Simulation summary

Compound & Space group & System & Functional & Result & observed \\
\hline
Al₂CuTi₂ & I4mm, tetragonal & +2% biaxial (001) strain at constant perpendicular cell length & vdW-DF3-opt1 & density of states within about 0.2 eV of the Fermi level 0.691 states/eV per atom & - \\
TiSeTe & P3m1, trigonal & - & r2SCAN+rVV10 & volume 24.9 Å³ per atom & - \\
InPt₆Pd₂ & Imm2, orthorhombic & +1.5% (100) biaxial strain & DFT (r2SCAN) & lattice constant a 3.847 Å; lattice constant b 8.558 Å; lattice constant c 8.570 Å; density 17.63 g/cm³; mean distance to the nearest neighbour 2.776 Å; shortest distance from In to its first shell of neighbours 2.778 Å & - \\
Mo₁₇O₄₇ & P2/m, monoclinic & - & MACE-MPA-0 (machine-learned potential) & volume 14.3 Å³ per atom & - \\
lead monotelluride (PbTe) & P6₃/mmc, hexagonal & - & DFT (LDA) & volume 33.5 Å³ per atom & PbTe (Fm-3m): volume = 33.73 Å³/atom (diffraction) \\
tricarbon disulfide (C₃S₂) & Cmce, orthorhombic & sheared by +4.5% between the [100] and [010] axes & PBEsol+D3(BJ) & calculated smallest direct gap 2.147 eV & - \\
Ni₂Zr₃Si₃Ge & Cm, monoclinic & - & hybrid DFT (HSE06) & calculated band gap 0.00 eV & - \\
Ru₈W & I4/mmm, tetragonal & - & DFT (r2SCAN) & density of states within about 0.2 eV of the Fermi level 1.043 states/eV per atom; shear modulus (Hill average) 174.5 GPa; Young's modulus (Hill average) 445.3 GPa; elastic constant C11 604.4 GPa; elastic constant C12 132.7 GPa; elastic constant C13 255.6 GPa & - \\
Ge₄Si₇C & P3m1, trigonal & -0.75% (0001) biaxial strain & DFT (LDA) & energy relative to the unstrained cell 1.398 meV/atom; mean in-plane stress, positive in tension -1.583 GPa & - \\
CoGaF₆ & R-3, rhombohedral & - & DFT (r2SCAN) & formation energy -2.49 eV per atom & - \\
GaInS₃ & Cmc2₁, orthorhombic & under uniaxial strain of +1% in the [001] direction & HSE12 & calculated smallest direct gap 3.197 eV & unstrained GaInS3 (P61): band gap = 2.73 eV (imaging spectroscopic ellipsometry) \\
Pt₃Co & C2/m, monoclinic & ↑↑↓↓ spin order & DFT (PBEsol) & calculated band gap 0.00 eV & - \\